Simulation summary

Calculations on a trigonal ordered CdSe0.5Te0.5(11-20) slab [P3m1, #156] (film 4.4 angstroms in thickness) with HSE06@PBE yield a calculated band gap of 2.93 eV.

With PBEsol, we obtain for ZrTa6 [R-3] a density of states within about 0.4 eV of the Fermi level of 1.370 states/eV per atom.

With r2SCAN, we obtain for neutral antisite Hf on the Zr sublattice in monoclinic ordered Hf0.2Zr0.4Ti0.4N [C2/m, #12] (relative to the pure elements, supercell of 30 atoms) a formation energy of 0.00 eV.

Calculations on Co substituting for Ru in Ru [Fm-3m] (1 in 27) with PBEsol yield a lattice constant a of 3.757 Å, a mean distance from the doped site to its 12 nearest neighbours of 2.645 Å and a change in volume per atom of -0.827 %.

Calculations on a tetragonal MgO(100) slab [P42/mnm, #136] (film 8.3 angstroms in thickness) with r2SCAN+D4 yield an electron affinity of 2.07 eV. As measured, MgO (rocksalt, Fm-3m) has an electron affinity of 0.85 eV (300 K).

Calculations on substitutional Sb on the Sn site in trigonal ordered Sn0.25Si0.75 [P3m1, #156] (1 out of 9) with SevenNet-l3i5 (machine-learned potential) yield a substitution energy of 0.13 eV.

With r2SCAN, we obtain for a t-HfO2(100) slab (film 3.5 angstroms in thickness) a calculated smallest direct gap of 4.510 eV. As measured, bulk HfO2 (monoclinic, P21/c) has a smallest direct gap of 5.61 eV (powder, 300 K, diffuse reflectance).

Calculations on the (001) face of baddeleyite (ZrO2) (film 5.3 angstroms in thickness) with r2SCAN (remark: doubtful: the cells may differ in a second way, such as a distortion that only some of them made, so their differences needn't come from the stated change) yield an ionization energy of 7.39 eV.